Crystal; Symmetry; System; Method; Result; measured
GeSSe; P3m1; -; PBE+D3(BJ); "elastic stiffness c33 35.08 GPa; elastic stiffness c44 10.86 GPa"; -
wurtzite InP; P63mc; -; WC; "elastic stiffness c33 132.4 GPa; elastic stiffness c44 26.45 GPa"; -
trigonal Mg3As2; -; -; PBEsol; "elastic stiffness c33 94.40 GPa; elastic stiffness c44 27.50 GPa; ν_VRH 0.300; longitudinal sound speed in the polycrystalline material 5.104 km/s; aggregate shear-wave velocity VS 2.728 km/s; elastic Debye temperature θD 328.8 K"; -
GeSiC2; P63mc; on the lattice of SnSiC2; PBE; "elastic stiffness c33 268.0 GPa; elastic stiffness c44 114.4 GPa"; -
InGaS2; P4/mmm; -; PBE; "elastic stiffness c33 107.3 GPa; elastic stiffness c44 22.72 GPa"; -
Bi2Te3; R-3m; at 4.5 GPa; PBE+D3(BJ); "elastic stiffness c33 92.69 GPa; elastic stiffness c44 62.29 GPa"; Bi2Te3 (R-3m) at ambient pressure: C33 47.68 GPa (single crystal, 300 K, sound velocity), C44 27.38 GPa (single crystal, 300 K)
C4Si; R-3m; -; r2SCAN; "elastic stiffness c33 853.8 GPa; elastic stiffness c44 263.8 GPa; ν_VRH 0.142; theoretical Vickers hardness (Hv, empirical model) 42.83 GPa; longitudinal sound speed in the polycrystalline material 14.28 km/s; aggregate shear-wave velocity VS 9.222 km/s"; -
CdSc2S4; I-4; -; WC; "elastic stiffness c33 35.65 GPa; elastic stiffness c44 13.55 GPa; ν_VRH 0.343; longitudinal sound speed in the polycrystalline material 3.467 km/s; aggregate shear-wave velocity VS 1.696 km/s; elastic Debye temperature θD 193.0 K"; -
InAlSb2; R3m; in the unit cell of GaAlSb2; LDA; "elastic stiffness c33 124.9 GPa; elastic stiffness c44 22.90 GPa; ν_VRH 0.346; longitudinal sound speed in the polycrystalline material 4.446 km/s; aggregate shear-wave velocity VS 2.155 km/s; elastic Debye temperature θD 237.2 K"; -
hexagonal diamond Si; P63/mmc; -; PBE; "elastic stiffness c33 206.1 GPa; elastic stiffness c44 48.97 GPa; ν_VRH 0.218; theoretical Vickers hardness (Hv, empirical model) 9.329 GPa; longitudinal sound speed in the polycrystalline material 8.663 km/s; aggregate shear-wave velocity VS 5.202 km/s"; "Si (Fd-3m): microindentation hardness 1150 kgf/mm², longitudinal speed of sound 8.43 km/s (approximate, anisotropic), transverse speed of sound 5.35 km/s (298 K, isotropic average from elastic moduli); Si (phase not stated): Poisson's ratio 0.22 (isotropic average)"
rhombohedral KNbO3; R3m; -; r2SCAN; "elastic stiffness c33 231.5 GPa; elastic stiffness c44 34.03 GPa; ν_VRH 0.338; longitudinal sound speed in the polycrystalline material 6.351 km/s; aggregate shear-wave velocity VS 3.141 km/s; elastic Debye temperature θD 446.3 K"; -
In3P2As; P3m1; -; PBEsol; "elastic stiffness c33 116.1 GPa; elastic stiffness c44 26.12 GPa; ν_VRH 0.293; theoretical Vickers hardness (Hv, empirical model) 4.517 GPa; longitudinal sound speed in the polycrystalline material 4.533 km/s; aggregate shear-wave velocity VS 2.452 km/s"; -
ReSTe; P63mc; -; vdW-DF; "elastic stiffness c33 25.08 GPa; elastic stiffness c44 4.77 GPa"; -
AuCd; P-6m2; -; r2SCAN; "elastic stiffness c33 176.2 GPa; elastic stiffness c44 42.23 GPa; ν_VRH 0.401; longitudinal sound speed in the polycrystalline material 2.848 km/s; aggregate shear-wave velocity VS 1.160 km/s; elastic Debye temperature θD 146.1 K"; -
In2BPSb2; P3m1; -; PBE; "elastic stiffness c33 113.8 GPa; elastic stiffness c44 25.24 GPa; ν_VRH 0.301; theoretical Vickers hardness (Hv, empirical model) 3.687 GPa; longitudinal sound speed in the polycrystalline material 4.014 km/s; aggregate shear-wave velocity VS 2.144 km/s"; -
wurtzite AlP; P63mc; -; LDA; "elastic stiffness c33 178.6 GPa; elastic stiffness c44 36.92 GPa; ν_VRH 0.284; theoretical Vickers hardness (Hv, empirical model) 6.869 GPa; longitudinal sound speed in the polycrystalline material 7.938 km/s; aggregate shear-wave velocity VS 4.358 km/s"; AlP (zincblende, F-43m): Knoop hardness 500 kgf/mm², or 4.9 GPa (300 K)